Computed values

With r²SCAN+rVV10, we obtain for ZnRh2Te4 (Fd-3m) an elastic tensor component C11 of 117 GPa, an elastic tensor component C12 of 60.4 GPa and an elastic tensor component C44 of 38.3 GPa. With r2SCAN meta-GGA, we obtain for TaNb6Pt (Pm-3) a modulus of rigidity of 73.2 GPa, a Young's modulus of elasticity of 196 GPa, a transverse contraction ratio of 0.34, a crystallographic density D_x of 10.9 g/cc, a bulk modulus under hydrostatic loading of 199 GPa and an elastic anisotropy index Aᵁ of 0.11. Calculations on BaMg9Ag2 (I4_1/amd) with r2SCAN meta-GGA yield a CIELAB lightness of 88, a CIELAB a* of 2, a CIELAB b* of -1 and a C*_ab of 2. With r²SCAN+rVV10, we obtain for BaCaBiBr (R-3m) an E_hull of 24 meV atom⁻¹, a cohesive energy (E_coh) of 3.77 eV per atom, a crystallographic density D_x of 4.95 g/cc and a ΔH_f (incl. SOC) of -1.638 eV per atom. Calculations on Ca4GeAs (P4/mmm) with r2SCAN meta-GGA yield an average QTAIM atomic volume of Ca of 16.9 Å^3, an average QTAIM atomic volume of Ge of 57.8 Å^3 and an average QTAIM atomic volume of As of 51.2 Å^3. Calculations on ScHfSb (P4/nmm) with r2SCAN meta-GGA yield a formation energy from the elements of -0.8 eV per atom. With r2SCAN meta-GGA, we obtain for YAg(SeO4)2 (R-3) a m_e* in the ab plane of 0.48 mₑ and an electron effective mass along c of 0.56 mₑ. Calculations on KIn2I3 (I4/mmm) with r²SCAN+rVV10 yield an energy separation between the two highest valence bands of 0.21 eV. Calculations on Zr5AgSn3 (P63/mcm) with r2SCAN meta-GGA yield a bulk modulus B of 115 GPa. With HSE06 hybrid DFT, we obtain for Ce2I3Cl2 (C2/m) a largest sphere-integrated Ce moment magnitude of 1.25 μ_B. With r²SCAN+rVV10, we obtain for Cs2NaCmBr6 (Fm-3m) a highest NQR transition frequency for Br of 24.8 MHz. In the lab, C12H8F2N2 (P21/c) shows a volume of 10.29 Å³/atom (100 K, diffraction). With r²SCAN+rVV10, we obtain for C12H8F2N2 (P2_1/c) a mean atomic volume of 10 Å3/atom. With r2SCAN meta-GGA, we obtain for MgNiGa (Imma) a reflection dip wavelength λ_dip of 480 nm and a dip reflectance of 48 %. Calculations on Gd2Ge2O7 (P-1) with r2SCAN meta-GGA yield an average QTAIM atomic volume of Gd of 14.4 Å^3, an average QTAIM atomic volume of Ge of 7.8 Å^3 and an average QTAIM atomic volume of O of 14.3 Å^3. Calculations on LiBeAs (P4/nmm) with r²SCAN shifted to the HSE06 gap yield a calculated absorption onset energy minus bandgap of 1.20 eV, a threshold energy for direct absorption of 10 per micrometer of 3.74 eV, a direct contribution to the absorption coefficient at 589 nm of 0.060 per μm and a maximum theoretical PV efficiency for a 0.5-micrometer-thick absorber (direct absorption only) of 5.7 %. With r2SCAN meta-GGA, we obtain for Fe14RhIr (P4/mmm) a DOS(E_F) of 0.63 per eV per atom. Calculations on Ca2Cu3Al (P6_3/mmc) with r2SCAN meta-GGA yield a reflection dip wavelength λ_dip of 660 nm and a dip reflectance of 65 %. Calculations on SrMgIr2Si (P4/nmm) with r2SCAN meta-GGA yield a V_zz(Sr) of 2.72 ×10²¹ V/m², an EFG asymmetry parameter η at the Sr site of 0.00, a Sr NQCC (absolute value) of 20.0 MHz, a highest NQR transition frequency for Sr of 3.34 MHz, a V_zz(Mg) of 0.26 ×10²¹ V/m² and an EFG asymmetry parameter η at the Mg site of 0.00. Calculations on Cs2MgMnH6 (P-3m1) with r2SCAN meta-GGA yield a c-axis hole mass m_h,c of 42 mₑ. Calculations on AgAuZn6 (R-3) with r2SCAN meta-GGA yield a bulk modulus B of 101 GPa. Calculations on Ba2LaFe2O7 (I4/mmm) with r²SCAN+U yield a reflection dip wavelength λ_dip of 670 nm and a dip reflectance of 11 %. With r²SCAN+SOC, we obtain for C5H3BrO2 (Pna2_1) a valence-band spin-splitting energy of 0.00 meV and a conduction band spin-splitting energy of 0.00 meV. With r²SCAN+U, we obtain for Sr5Mn3O12F (P6_3/m) a mean Bader effective charge Q_B of Sr of 1.67 e, a mean Bader effective charge Q_B of Mn of 1.95 e, a mean Bader effective charge Q_B of O of -1.11 e and a mean Bader effective charge Q_B of F of -0.86 e. Calculations on Zr2MnZn3 (R-3m) with r2SCAN meta-GGA yield an unscreened plasma frequency of 2.15 eV, a root-mean-square Fermi velocity of 1.86 ×10⁵ m/s, a λ × ρ_0 of 22.2 ×10⁻¹⁶ Ω m², a minimum unscreened plasma frequency of 1.91 eV, a maximum Drude plasma frequency of 2.25 eV and a resistivity × MFP along the best axis of 19.3 ×10⁻¹⁶ Ω m².